Simulation summary

Formula; Space group; System; experiment; Functional; Remark; Largest spin moment on one atom [μB]
RbVF3; Pm-3m, #221; -; -; PBEsol; -; 2.323
MnHfO3; R-3, #148; -; -; SCAN; -; 4.529
NiWO4; P2/c, #13; -0.75% isotropic strain within the (010) plane; unstrained NiWO4 (P2/c): ordered moment 2.25 μB (single crystal, for Ni, single-crystal neutron diffraction); optB88-vdW; not the ground state; 1.558
MnSbO2I; P21/m, #11; in the CdSbO2I lattice; -; LDA; -; 4.790